First-principles data

[r2SCAN meta-GGA] CsScS2 in P63/mmc: average volume per atom = 25.9 Å³ per atom
[DFT-LDA] rock-salt LaN, at 6 GPa: average volume per atom = 17.0 Å³ per atom [experimental value: LaN (Fm-3m) at ambient pressure: volume 18.62 Å³/atom (diffraction)]
[r2SCAN meta-GGA] orthorhombic Zr2Mo2CN3 in No. 44: average volume per atom = 11.4 Å³ per atom
[DFT-LDA] cubic CsNa2Sb in No. 225: average volume per atom = 30.3 Å³ per atom
[vdW-DF] tetragonal Sc3HfZn4 in No. 123: average volume per atom = 19.0 Å³ per atom
[r2SCAN+D3(BJ)] monoclinic ordered W0.75Mo0.25SeTe in No. 8, +2% uniaxial strain along [100]: average volume per atom = 23.7 Å³ per atom
[HSE06+D3] trigonal Hf4SnS6Se4 in No. 156, at 0.5 GPa: average volume per atom = 23.5 Å³ per atom
[GGA-PBEsol] orthorhombic MnNi5Cu6 in No. 71, at 9 GPa: average volume per atom = 10.5 Å³ per atom
[r2SCAN+D3(BJ)] monoclinic C5H8N4O4 in No. 9, at 2 GPa: average volume per atom = 8.3 Å³ per atom [experimental value: C5H8N4O4 (Cc) at ambient pressure: volume 9.37 Å³/atom (100 K, diffraction)]
[DFT-LDA] rock-salt CdS in Fm-3m, +1.2% biaxial strain in the (111) plane: average volume per atom = 19.4 Å³ per atom [experimental value: unstrained CdS (F-43m): volume 24.81 Å³/atom (diffraction)]
[GGA-PBEsol] LaPd4Ag in F-43m: average volume per atom = 17.8 Å³ per atom
[rigid-ion Morse (force field)] cuprite (Cu2O): average volume per atom = 13.0 Å³ per atom [experimental value: volume 12.96 Å³/atom (diffraction)]